DFT results

- MnCdBr3Cl, freestanding sheet: PBE maximum atom-resolved spin moment 4.318 Bohr magnetons
- double perovskite ReCoSr2O6: revTPSS maximum atom-resolved spin moment 2.354 Bohr magnetons
- ordered Hf0.5Zr0.5SiO4 (I-4m2), hafnium-site tantalum (TaHf), 1/4 substitution: PBE (remark: doubtful) maximum atom-resolved spin moment 0.451 Bohr magnetons
- ordered Hf0.5Ti0.5VO4 (Immm): PBE maximum atom-resolved spin moment 0.998 Bohr magnetons, ΔE_mix vs. Cmmm TiVO4 and Cmmm HfVO4 6.687 meV/atom
- CoAgAl2 (P4/mmm), (110) surface, 8.1 Å film: LDA (remark: doubtful) maximum atom-resolved spin moment 0.000 Bohr magnetons
- MnSe (C2/m), neutral selenium-on-manganese antisite defect (SeMn), +2% biaxial strain in the (11-20) plane, 36-atom supercell: HSE06 maximum atom-resolved spin moment 4.412 Bohr magnetons
- PtMnS4 (P2/m), freestanding sheet, thickness 1 layer: HSE06 maximum atom-resolved spin moment 3.456 Bohr magnetons
- Pt3NiCo4B4 (Amm2): PBEsol maximum atom-resolved spin moment 1.383 Bohr magnetons
- CrBr3 (R-3), sheet, 3 layers: rev-vdW-DF2 maximum atom-resolved spin moment 2.905 Bohr magnetons
- rutile HfO2, oxygen-site nitrogen (NO), dopant: N, 12.5%: PBEsol (remark: doubtful) maximum atom-resolved spin moment 0.603 Bohr magnetons
- TiN (P-6m2), (11-20) slab, film thickness 10.1 Å: PBEsol (remark: doubtful) maximum atom-resolved spin moment 0.159 Bohr magnetons
- Hf2TiVO8 (Pm): WC maximum atom-resolved spin moment 0.944 Bohr magnetons
- CaCrF4 (I4/mcm): LDA maximum atom-resolved spin moment 3.982 Bohr magnetons
- Ni3FeAg2O8 (R-3m): PBE+U maximum atom-resolved spin moment 3.892 Bohr magnetons
- NiClI (R3m), freestanding sheet, 3 monolayers: MS2 maximum atom-resolved spin moment 1.516 Bohr magnetons
- calcite-type FeBO3: PBE maximum atom-resolved spin moment 3.885 Bohr magnetons [experimental value: ordered moment = 4.7 μB (for Fe, at 77 K)]